Computed values

| Crystal | Space group | Case | Functional | Result | measured |
|---|---|---|---|---|---|
| Fe5Co4Pt2Ni3 | P4mm | - | DFT-PBE | net spin moment 1.7 μB/atom | - |
| tetragonal MoO$_{6}$Sr$_{2}$Zn | - | - | DFT-PBEsol | volume per atom 12 Å3/atom | volume 12.46 Å³/atom (diffraction) |
| Hf4C3N | R-3m | - | SevenNet-l3i5 (machine-learned potential) | volume per atom 12 Å3/atom | - |
| SrTiO$_{3}$ (strontium titanate) | P6$_{3}$/mmc | - | DFT-PBE | cell parameter a 5.626 angstrom; cell parameter along the c axis 13.86 angstrom; ρ 4.810 g/cm3; mean nearest-neighbor separation 2.101 angstrom; shortest interatomic distance involving Ti 1.918 angstrom | SrTiO3 (cubic perovskite, Pm-3m): density 5.116 g/cm³ (X-ray density) |
| defect chalcopyrite cadmium gallium selenide | - | - | HSE06@PBE | computed band gap E$_{g}$ 2.1 eV | band gap 2.43 eV (defect chalcopyrite, 298 K) |
| calcite LuBO3 | R-3c | -2% biaxial strain in the (0001) plane | HSE06@PBE | computed band gap E$_{g}$ 6.9 eV | - |
| Ba3Al2TiO8 | Cm | - | DFT-PBEsol | cell parameter a 14.27 angstrom; lattice constant b 3.825 angstrom; cell parameter along the c axis 7.865 angstrom; ρ 5.203 g/cm3; mean nearest-neighbor separation 1.978 angstrom; lattice parameter β (conventional cell) 107.4 ° | - |
| ZnCd2SnO5 | P3m1 | - | rev-vdW-DF2 | computed band gap E$_{g}$ 0.0 eV | - |
| ordered Mg$_{0.5}$Cd$_{0.5}$S$_{0.5}$Se$_{0.5}$ | P3m1 | -0.8% biaxial strain in the (10-10) plane | PW91 | computed band gap E$_{g}$ 1.4 eV | - |
| MoSeTe | - | sheet, +1.5% biaxial strain in its plane | DFT-PBEsol | mean nearest-neighbor separation 2.599 angstrom; distance between the outermost atomic planes 3.887 angstrom; smallest first-neighbour distance of molybdenum 2.500 angstrom; first-shell Mo bond distance (max.) 2.846 angstrom | - |
| MoS$_{4}$V | P$\bar{6}$m2 | +3% biaxial strain in the (0001) plane, other dimensions held | rev-vdW-DF2 | net spin moment 0.1 μB/atom | - |
| MoSnTe$_{4}$ | - | sheet | HSE03 | computed band gap E$_{g}$ 0.0 eV | - |